First-principles data

According to DFT-r2SCAN, Sr₃CaGe₄ (Cm) has a density of 4.432 g/cc, a nearest-neighbor distance averaged over all atoms of 2.921 Å, an a of 9.517 Å, a b-axis length of 8.281 Å, a cell parameter along the c axis of 6.123 Å and a β (conventional cell) of 112.9 degrees.
At the PET-OMAD-S (machine-learned potential) level, zinc-blende BeSe shows a ν (Hill average) of 0.223, a polycrystalline longitudinal sound velocity of 5.771 km/s, a speed of sound (shear waves, polycrystal) of 3.444 km/s and a θD from the mean sound velocity of 442.4 K.
At the MN15-L level, InAlN2 (R-3m) (+3.6% biaxial strain in the (0001) plane, other dimensions held) shows a calculated electronic band gap of 1.69 eV. As measured, Al0.5In0.5N (alloy, wurtzite, P63mc) has an optical gap of 2.56 eV (film, sputtered on sapphire, degenerate n-type 10^20-10^21 cm-3, Burstein-Moss shifted).
At the DFT-r2SCAN level, Cu₃InC (Pm3̄m) shows a formation energy from the elements of 0.40 eV per atom.
At the optB88-vdW level, Cu₆Ag₂Ge (Imm2) (remark: doubtful: it includes the strain energy of another functional's geometry) shows a formation energy from the elements of 0.09 eV per atom.
According to DFT-r2SCAN, SrMgAgAl2 (Imm2) (on the lattice of SrMgInAl2) has a nearest-neighbor distance averaged over all atoms of 2.897 Å and an average nearest-neighbor distance at the 5-coordinate Ag site of 2.797 Å.
According to DFT-r2SCAN, In₄GaSb₅ (Imm2) has an a of 4.585 Å, a b-axis length of 22.88 Å, a cell parameter along the c axis of 6.458 Å, a density of 5.577 g/cc, a nearest-neighbor distance averaged over all atoms of 2.767 Å and a minimum first-shell distance around Sb of 2.665 Å.
At the DFT-PBEsol level, Au₃NbSeTe₃ (R3m) (remark: without LO-TO splitting) shows a maximum zone-center phonon frequency (no LO-TO splitting) of 269 1/cm.
According to vdW-DF2, MgAcSiBr (R-3m) has a formation energy from the elements of -1.12 eV per atom.
According to HISS, face-centered cubic Pt has an atomic volume of 15.0 Å³/atom. In experiments on it, the volume is 15.09 Å³/atom (diffraction).
At the DFT-HSE06 level, Sr₂LaRuO₆ (P1̄) (remark: not the ground state) shows a lowest zone-center optical phonon frequency (negative if imaginary) of 72.35 1/cm.
At the DFT-r2SCAN level, GaAlN₂ (Cm) (uniaxial strain ε = +0.75% along [100]) shows an a of 11.63 Å, a b-axis length of 3.140 Å, a cell parameter along the c axis of 5.445 Å, a density of 4.737 g/cc, a nearest-neighbor distance averaged over all atoms of 1.904 Å and a minimum first-shell distance around N of 1.887 Å.